We ran DFT (r2SCAN) on Nb$_{4}$BC$_{4}$ (P3m1) and found that its magnetic moment is 0.0 μB per atom.

We ran DFT (r2SCAN) on MgZnTi$_{2}$O$_{6}$ (R3) and found that its mass that the first step takes up as Si is 5.0 %.

When ZnCrWO$_{7}$ (P2$_{1}$) is calculated with DFT (r2SCAN), the shear modulus is 15.5 GPa and the Young's modulus is 38 GPa.

When EuSO$_{4}$ (Cmcm) is calculated with DFT (r2SCAN) (remark: the magnetic order is undecided), the largest atomic moment is 6.79 μB, the magnetisation is 0.94 T and the lead of parallel spins over the best other order is 0.0 meV per magnetic atom.

When BaHgO$_{2}$ (R$\bar{3}$m) is calculated with DFT-PBE, the volume is 24 Å³ per atom. When BaHgO2 (P6322) is measured, the volume is 20.59 Å³/atom (diffraction).

We ran r2SCAN+rVV10 on PbEuO2Cl (Cmcm) and found that its formation energy is -2.3 eV per atom.

We ran DFT (r2SCAN) on half-Heusler GdNiSb and found that its largest atomic moment is 7.04 μB, its magnetisation is 0.00 T and its lead of parallel spins over the best other order is -4 meV per magnetic atom.

We ran DFT (r2SCAN) on TlCaCl$_{3}$ (Pnma) and found that its electronic permittivity by r2SCAN is 3.27.